Calculated properties

IrEuGe$_3$ (I4mm, tetragonal)
functional: r²SCAN, at 300 K with vibrations
atomic volume: 19.9 Å^3/atom

NaLiHSiB3O8 (P21/c)
functional: r²SCANh
G (polycrystalline average): 38.3 GPa
polycrystalline elastic modulus E: 94.4 GPa
Poisson's ratio of a randomly oriented polycrystal: 0.231
single-crystal elastic constant C11: 127 GPa
single-crystal elastic constant C12: 28.0 GPa
single-crystal elastic constant C13: 10.9 GPa

rock-salt YS (Fm-3m)
functional: DFT-PBE
atomic volume: 21.1 Å^3/atom
lab value: volume = 20.65 Å³/atom (diffraction)

beryllonite (NaBePO4) (P21/c), on the r2SCAN+D4 structure
functional: DFT (r2SCAN)
optical dielectric constant: 2.44

AlMnCu$_2$ Heusler alloy (Fm-3m, cubic)
functional: vdW-DF-cx
Mn spin magnetic moment m$_s$: 3.30 Bohr magnetons
lab value: ordered moment = 4 μB (Heusler, for Mn)

RhLa (Cmcm, orthorhombic)
functional: DFT-PBEsol
cell parameter a: 3.926 Å
lattice parameter b: 11.207 Å
lattice constant c: 4.111 Å

B20 osmium monosilicide, r2SCAN-optimized structure
functional: hybrid DFT (HSE06)
calculated min. direct gap: 1.19 eV
lab value: band gap = 0.34 eV (cubic FeSi type, 300 K)

half-Heusler LuPtBi (F-43m)
functional: OFR2
cell parameter a: 6.581 Å
lab value: a = 6.586 Å (295 K, powder X-ray diffraction refinement)

AgAuTe4 (P2/c)
functional: r²SCAN+D4
E$_{form}$: -0.08 eV/atom

CsB3O5 (P212121)
functional: DFT (r2SCAN)
atomic volume: 13.7 Å^3/atom
lab value: volume = 13.49 Å³/atom (diffraction)

α-yttrium trialuminide
functional: r²SCAN+D3
E$_{form}$: -0.47 eV/atom
lab value: formation enthalpy = -186 kJ/mol (give or take 0.019, at 298 K, by high-temperature Calvet calorimetry)

Au$_2$LaGe$_2$ (I4/mmm, tetragonal)
functional: vdW-DF3-opt2
cell parameter a: 4.472 Å
lattice constant c: 10.459 Å
lab value: a = 4.422, c = 10.45 Å (ThCr2Si2-type tetragonal, 300 K, powder XRD)